{"compound": "trigonal GaIn2N3", "space_group": "P-3m1", "method": "PBEsol", "remark": "without LO-TO splitting", "maximum zone-center phonon frequency (no LO-TO splitting) [1/cm]": 560}
{"compound": "B2 WMo", "space_group": "Pm-3m", "method": "r2SCAN", "remark": "without LO-TO splitting", "maximum zone-center phonon frequency (no LO-TO splitting) [1/cm]": 187}
{"compound": "orthorhombic CaCl2", "space_group": "Pnnm", "method": "PET-OMAD-S (machine-learned potential)", "remark": "doubtful; without LO-TO splitting", "maximum zone-center phonon frequency (no LO-TO splitting) [1/cm]": 247}
{"compound": "AlB2-type B2Ti", "system": "-1.2% strain applied along the [1-100] axis", "method": "PET-MAD-S 1.6 (machine-learned potential)", "remark": "without LO-TO splitting", "maximum zone-center phonon frequency (no LO-TO splitting) [1/cm]": 841}
{"compound": "tetragonal CHf2N", "space_group": "P4/mmm", "method": "PET-OMAD-S (machine-learned potential)", "remark": "without LO-TO splitting", "maximum zone-center phonon frequency (no LO-TO splitting) [1/cm]": 564}
{"compound": "rhombohedral Mo3Ta2", "space_group": "R-3m", "method": "r2SCAN", "remark": "without LO-TO splitting", "maximum zone-center phonon frequency (no LO-TO splitting) [1/cm]": 244}
{"compound": "CuBaAs", "space_group": "P-6m2", "method": "SevenNet-0 (machine-learned potential)", "remark": "without LO-TO splitting", "maximum zone-center phonon frequency (no LO-TO splitting) [1/cm]": 129}
{"compound": "cubic Rb2S", "system": "at a pressure of 6 GPa", "method": "PBEsol", "remark": "without LO-TO splitting", "maximum zone-center phonon frequency (no LO-TO splitting) [1/cm]": 215}
{"compound": "tetragonal AlNbRu2", "space_group": "P4/mmm", "method": "PBEsol", "remark": "without LO-TO splitting", "maximum zone-center phonon frequency (no LO-TO splitting) [1/cm]": 373}
{"compound": "half-Heusler BiFeNb", "method": "PBEsol", "remark": "without LO-TO splitting", "maximum zone-center phonon frequency (no LO-TO splitting) [1/cm]": 250}
{"compound": "InAl3Sb2As2", "space_group": "P-4m2", "method": "PET-OMAD-S (machine-learned potential)", "remark": "without LO-TO splitting", "maximum zone-center phonon frequency (no LO-TO splitting) [1/cm]": 341}
{"compound": "cubic AlAs", "system": "-0.75% (110) biaxial strain", "observed": "unstrained AlAs (zinc blende, F-43m): highest zone-centre phonon 363 cm⁻¹ (Raman)", "method": "PBE", "remark": "without LO-TO splitting", "maximum zone-center phonon frequency (no LO-TO splitting) [1/cm]": 352}